NiAuIn in F4̄3m, No. 216 / optB88-vdW (remark: without LO-TO splitting) / highest phonon wavenumber at q = 0 (without LO–TO splitting) 210 cm^-1
B2 cobalt monoaluminide in Pm3̄m, No. 221, +3.6% shear strain between [110] and [001] / MEAM (force field) (remark: without LO-TO splitting) / highest phonon wavenumber at q = 0 (without LO–TO splitting) 335 cm^-1
ordered Mg₀.₅Zn₀.₂₅Cd₀.₂₅Te in Pm, No. 6, +2.4% biaxial strain in the (001) plane, other dimensions held / DFT (PBEsol) (remark: without LO-TO splitting) / highest phonon wavenumber at q = 0 (without LO–TO splitting) 242 cm^-1
In2Ga4AlN7 in Imm2 / r2SCAN meta-GGA (remark: without LO-TO splitting) / highest phonon wavenumber at q = 0 (without LO–TO splitting) 746 cm^-1
MgSc₂Pd₃ in P4/mmm, No. 123, +3.6% uniaxial strain along [110], other dimensions held / DFT (PBEsol) (remark: without LO-TO splitting) / highest phonon wavenumber at q = 0 (without LO–TO splitting) 271 cm^-1
SrCaIr4Ge4 in Cmmm, +1.5% biaxial strain in the (001) plane, other dimensions held / DFT (PBEsol) (remark: without LO-TO splitting) / highest phonon wavenumber at q = 0 (without LO–TO splitting) 253 cm^-1
ordered Rb₁.₅K₀.₅Te in P4̄m2, No. 115 / PET-MAD-S 1.6 (machine-learned potential) (remark: without LO-TO splitting) / highest phonon wavenumber at q = 0 (without LO–TO splitting) 114 cm^-1
Ni₂AgSb in Fm3̄m, No. 225 / DFT (PBEsol) (remark: without LO-TO splitting) / highest phonon wavenumber at q = 0 (without LO–TO splitting) 197 cm^-1
Ti₂WAl₃ in Cmmm, No. 65 / HSE06 hybrid DFT (remark: without LO-TO splitting) / highest phonon wavenumber at q = 0 (without LO–TO splitting) 346 cm^-1
ZrGeO₄ (zirconium orthogermanate) in Pmn2₁, No. 31 / DFT (PBEsol) (remark: without LO-TO splitting) / highest phonon wavenumber at q = 0 (without LO–TO splitting) 785 cm^-1; vs expt.: ZrGeO4 (I41/a): highest zone-centre phonon = 802 cm⁻¹ (powder, Raman spectroscopy)
MgLu₂GeO₆ in R3, No. 146, -2.4% biaxial strain in the (0001) plane / DFT (PBEsol) (remark: without LO-TO splitting) / highest phonon wavenumber at q = 0 (without LO–TO splitting) 691 cm^-1
ZrTiAg in I4mm, No. 107 / HSE06 hybrid DFT (remark: without LO-TO splitting) / highest phonon wavenumber at q = 0 (without LO–TO splitting) 259 cm^-1
cubic zirconium(IV) carbide, -1% uniaxial strain along [111] / r2SCAN meta-GGA (remark: without LO-TO splitting) / highest phonon wavenumber at q = 0 (without LO–TO splitting) 414 cm^-1; vs expt.: unstrained ZrC (Fm-3m): zone-centre TO phonon = 13 THz (zone-centre optical mode, TO and LO not distinguished)
ordered Sr₀.₅Ca₀.₅AlSiO₄F in C2, No. 5 / r2SCAN meta-GGA (remark: without LO-TO splitting) / highest phonon wavenumber at q = 0 (without LO–TO splitting) 961 cm^-1
ordered InSbS₁.₅Se₁.₅ in R3m, No. 160, -1% biaxial strain in the (0001) plane / rVV10 (remark: without LO-TO splitting) / highest phonon wavenumber at q = 0 (without LO–TO splitting) 261 cm^-1
SrMn₂F₆ in P3̄1m, No. 162 / HSE06 hybrid DFT (remark: without LO-TO splitting) / highest phonon wavenumber at q = 0 (without LO–TO splitting) 415 cm^-1
Pb₂Zn₅S₅Te₂ in R3m, No. 160, on the lattice of Cd2Zn5S5Te2 / DFT (PBEsol) (remark: without LO-TO splitting) / highest phonon wavenumber at q = 0 (without LO–TO splitting) 371 cm^-1
Pb₅GeTe₆ in C2/m, No. 12 / DFT (PBEsol) (remark: without LO-TO splitting) / highest phonon wavenumber at q = 0 (without LO–TO splitting) 111 cm^-1
ScHfZr₃ in Cm, No. 8 / r2SCAN meta-GGA (remark: without LO-TO splitting) / highest phonon wavenumber at q = 0 (without LO–TO splitting) 200 cm^-1
Pb2In2O5 in P4/mmm, on the lattice of Ba2In2O5 / r2SCAN meta-GGA (remark: without LO-TO splitting) / highest phonon wavenumber at q = 0 (without LO–TO splitting) 663 cm^-1
Na2AlGaTe4 in I-42m / vdW-DF-C09 (remark: without LO-TO splitting) / highest phonon wavenumber at q = 0 (without LO–TO splitting) 318 cm^-1
ordered AgBr₀.₂I₀.₈ in I4/mmm, No. 139, +1% biaxial strain in the (110) plane / DFT (PBEsol) (remark: without LO-TO splitting) / highest phonon wavenumber at q = 0 (without LO–TO splitting) 118 cm^-1
β-dimagnesium silicate / rigid-ion Morse (force field) (remark: without LO-TO splitting) / highest phonon wavenumber at q = 0 (without LO–TO splitting) 906 cm^-1; vs expt.: Mg2SiO4 (spinel, Fd-3m): highest zone-centre phonon = 837 cm⁻¹ (powder, micro-Raman)
Cd₅ZnSSe₅ in R3, No. 146, -0.5% biaxial strain in the (0001) plane / r2SCAN meta-GGA (remark: without LO-TO splitting) / highest phonon wavenumber at q = 0 (without LO–TO splitting) 271 cm^-1